DFT results

At the r2SCAN, Reuss's bound, as under hydrostatic pressure level, rhombohedral BiFeO3 (R3c) shows a bulk modulus of 104 GPa. Experiment gives it a bulk modulus of 100 GPa (powder, synchrotron XRD in a diamond anvil cell at room temperature). According to optB88-vdW, L12 Pd₃Sn has a V/N of 16.5 A^3/atom. Experimentally, it has a volume of 15.61 Å³/atom (diffraction). At the r2SCAN-L level, orthorhombic platinum monogermanide shows a length of lattice vector a of 5.834 angstrom, a length of lattice vector b of 3.741 angstrom and a unit cell dimension c of 6.157 angstrom. Experimentally, it has a = 5.719, b = 3.697, c = 6.084 Å (diffraction, on the paper's own axes). At the LAK level, monoclinic strontium chromate shows a ΔH_f of -2.56 eV atom⁻¹. In the lab, it shows a formation enthalpy of -1435 kJ/mol, or -2.479 eV/atom (monoclinic). According to PBE0, montebrasite (LiAl(PO₄)(OH)) has a length of lattice vector a of 5.035 angstrom, a length of lattice vector b of 5.194 angstrom, a unit cell dimension c of 7.050 angstrom, an interaxial angle alpha of 106.55 °, a beta of 109.28 ° and a lattice angle γ of 97.89 °. Experiment gives it a = 5.18, b = 7.15, c = 5.04 Å (triclinic montebrasite, structure determination from earlier work, on the paper's own axes). At the DFT (PBE) level, orthorhombic Cs₂ZnGe₃Se₈ (P2₁2₁2₁, no. 19) shows a ΔH_f of -0.66 eV atom⁻¹. At the BLYP level, kagome Fe₃Sn₂ (R-3m, no. 166) shows a local spin moment on Fe of 2.19 μ_B. Measurements on it find an ordered moment of 2.1 μB (single crystal, for Fe, 5 K, saturation magnetization per Fe). According to vdW-DF3-opt2, sillenite Bi₁₂TiO₂₀ has a G_iso of 33.0 GPa, an isotropic modulus of elasticity E of 83.6 GPa, an isotropic Poisson ratio ν of 0.267, a c11 of 124 GPa, a c12 of 27.6 GPa and a c13 of 27.6 GPa. Measurements on Bi12TiO20 (I23) find a C11 of 112 GPa (295 K, piezoelectric resonance) and a C12 of 26 GPa (295 K, piezoelectric resonance).